DFT results

[PBEsol+D3(BJ)] triclinic ordered AuAlSTe0.5Se0.5 (P1): hole eff. mass (directional harmonic avg.) = 0.460 mₑ
[r2SCAN+D3(BJ)] Bi4Te3S3 (Pmn21): longest Te–X distance (X = first-shell neighbor) = 3.359 Å
[optB88-vdW] Sr2Rh3Al (R-3m), on the lattice of Ca2Rh3Al: density of states within about 0.2 eV of the Fermi energy = 0.397 states/eV per atom
[r2SCAN+SOC] orthorhombic Pd3WTi2Ge3 (Amm2): cell volume per atom = 15 A^3/atom
[B3LYP+SOC] tetragonal CdAg2SiSe4 (I-42m): lowest zone-centre optic mode frequency (negative when imaginary) = 37.22 cm⁻¹
[DFT (LDA)] cubic MnSrCs2I6 (Fm-3m): total magnetic moment per atom = 0.5 μB per atom
[DFT-PBEsol] monoclinic SnSbAs2 (Cm): density of states within about 0.2 eV of the Fermi energy = 0.456 states/eV per atom, Fermi-surface average of vF = 9.212 10⁵ m/s, G_VRH = 24.71 GPa, Hill-averaged Young's modulus = 64.78 GPa, direction-averaged ωp = 7.715 eV, (ρλ)_avg over directions = 10.45 10⁻¹⁶ Ω m²
[SOGGA] orthorhombic FeSeS (Pmn2_1), +2.25% shear strain between [010] and [001]: calculated smallest valence-to-conduction band gap at the same k-point = 1.073 eV
[DFT-PBEsol] Na3Ba3AsSb2 (P-62m): lowest zone-centre optic mode frequency (negative when imaginary) = 68.43 cm⁻¹
[mBEEF] cubic ordered MgTe0.25Se0.75 (Pm-3m), +1% biaxial strain in the (111) plane: strain energy = 1.730 meV atom⁻¹, mean in-plane stress (negative in compression) = 1.325 GPa
[MACE-MPA-0+D3(BJ) (machine-learned potential)] monoclinic InSbS4 (P2/m), -0.5% uniaxial strain along [010] (remark: doubtful: it relaxed to a cell whose proportions differ from the given one's by over 8%; without LO-TO splitting): highest phonon wavenumber at q = 0 (without LO–TO splitting) = 306 cm⁻¹
[PET-OMat-S (machine-learned potential)] cubic PdNb3 (Pm-3n): G_VRH = 56.05 GPa, Hill-averaged Young's modulus = 151.6 GPa, elastic stiffness c11 = 290.4 GPa, elastic stiffness c12 = 112.0 GPa, elastic stiffness c44 = 40.70 GPa, νH = 0.353
[DFT-HSE06] orthorhombic La4O4TeS (Cmmm), +0.8% biaxial strain in the (100) plane: calculated electronic band gap = 3.2 eV
[MACE-MPA-0 (machine-learned potential)] orthorhombic CdCa3O4 (Pmmm): cell volume per atom = 14 A^3/atom
[DFT (LDA)] tetragonal InY2LaN (P4/mmm): density of states within about 0.4 eV of the Fermi energy = 0.436 states/eV per atom
[r2SCAN-L] monoclinic In3Sc6CdMg2 (C2/m): density of states within about 0.4 eV of the Fermi energy = 0.866 states/eV per atom
[DFT-HSE06] hexagonal AuTi3N (P6_3/mmc) (remark: doubtful: it includes the strain energy of another functional's geometry): formation enthalpy = -1.0 eV atom⁻¹
[DFT (LDA)] MgTe (C2/m): calculated electronic band gap = 1.7 eV; vs experiment: MgTe (F-43m): band gap 3.6 eV
[DFT-HSE06] cubic Ca2BrF3 (Pn-3m) (remark: doubtful: it includes the strain energy of another functional's geometry): formation enthalpy = -3.2 eV atom⁻¹
[MACE-MPA-0 (machine-learned potential)] tetragonal Pt8Mn (I4/mmm) (remark: without LO-TO splitting): highest phonon wavenumber at q = 0 (without LO–TO splitting) = 196 cm⁻¹
[DFT-PBEsol] orthorhombic TaV2TiC4 (Pmm2): cell volume per atom = 10 A^3/atom
[DFT-HSE06] palmierite-type V2Ba3O8, +1.5% uniaxial strain along [1-100]: calculated smallest valence-to-conduction band gap at the same k-point = 5.537 eV; vs experiment: unstrained V2Ba3O8 (rhombohedral, R-3m): optical gap 4.0 eV (fundamental absorption boundary, optical absorption)
[r2SCAN+SOC] NaAg2GaCl6 (R3): formation enthalpy = -1.2 eV atom⁻¹
[DFT (LDA)] cubic CuCo4Zr (F-43m): total magnetic moment per atom = 0.6 μB per atom
[DFT-r2SCAN] cubic CdNaCs2F6 (Fm-3m), at 4 GPa (remark: doubtful: the average over energy may be far from the value at the Fermi level itself, and can even change the other way): density of states within about 0.2 eV of the Fermi energy = 0.842 states/eV per atom
[DFT-PBEsol] cubic FeYSr2O6 (Fm-3m) (remark: not the ground state): total magnetic moment per atom = 0.3 μB per atom
[r2SCAN+D3(BJ)] beta-BeO, +3% uniaxial strain along [100] (remark: without LO-TO splitting): highest phonon wavenumber at q = 0 (without LO–TO splitting) = 996 cm⁻¹; vs experiment: unstrained BeO (bromellite, P63mc): highest zone-centre phonon 1097 cm⁻¹ (Raman)
[r2SCAN+D3(BJ)] tetragonal SnBaNa2O4 (I-42m): hole eff. mass (directional harmonic avg.) = 1.672 mₑ, max. Γ phonon freq. (computed cell) = 642.9 cm⁻¹
[DFT-r2SCAN] cubic La3MgO (Pm-3m) (remark: doubtful): density of states within about 0.2 eV of the Fermi energy = 0.657 states/eV per atom
[DFT-HSE06] tetragonal Al2AuNb (P4/mmm) (remark: without LO-TO splitting): highest phonon wavenumber at q = 0 (without LO–TO splitting) = 297 cm⁻¹
[HISS] tetragonal Cu4Ni2Y (I4/mmm): density of states within about 0.2 eV of the Fermi energy = 0.312 states/eV per atom
[DFT-HSE06] triclinic AlAgGeSeS3 (P1): formation enthalpy = -0.6 eV atom⁻¹